DFT results

1. MgCdO2 (space group I-42d), at 12 GPa: MS-PBEl theoretical direct band gap 1.695 eV
2. HgGa4P4Se (space group R3m), +0.75% biaxial strain in the (0001) plane: HSE06 theoretical direct band gap 1.635 eV, elastic strain energy 1.274 meV atom⁻¹, direction-averaged in-plane stress σip (positive for tension) 1.232 GPa
3. orthorhombic silicon disulfide, -1.5% uniaxial strain along [010]: DD-PBE0 theoretical direct band gap 4.862 eV
4. Cs2KBr3 (space group P-3m1): rSCAN theoretical direct band gap 4.772 eV
5. BaPtS6 (space group P-1): HSE06 theoretical direct band gap 2.410 eV
6. SrCa2O3 (space group P-3m1): HSE06 theoretical direct band gap 5.276 eV
7. Ca3MgO4 (space group Cmmm), -0.8% uniaxial strain along [001]: HSE06 theoretical direct band gap 5.605 eV
8. strontium aluminum niobate (Sr2AlNbO6) (space group Fm-3m), +4.5% uniaxial strain along [111]: M08-HX theoretical direct band gap 7.426 eV
9. FeSi-type ruthenium monosilicide (space group P213), -3% biaxial strain in the (111) plane: r2SCAN theoretical direct band gap 0.308 eV; vs measured: unstrained RuSi (P213): band gap = 0.26 eV (electrical transport)
10. CuGa2AsTe2 (space group I-4m2): LDA (remark: doubtful: the gap is so narrow that the bands may be crossed or inverted) theoretical direct band gap 0.055 eV
11. ScInW2N6 (space group Pm), -3% biaxial strain in the (100) plane, other dimensions held: HSEsol theoretical direct band gap 2.530 eV, elastic strain energy 28.67 meV atom⁻¹, direction-averaged in-plane stress σip (positive for tension) -11.68 GPa
12. HgCdSe2 (space group Pmc21): HLE17 theoretical direct band gap 0.623 eV
13. MgHg4SeTe4 (space group Imm2): B3PW91 theoretical direct band gap 0.528 eV
14. MgCd4Se5 (space group I-4m2): PBEsol theoretical direct band gap 0.807 eV
15. zirconium germanate (ZrGeO4) (space group C2221): r2SCAN theoretical direct band gap 5.371 eV
16. MgCaGe2P4 (space group I-4): optPBE-vdW theoretical direct band gap 0.926 eV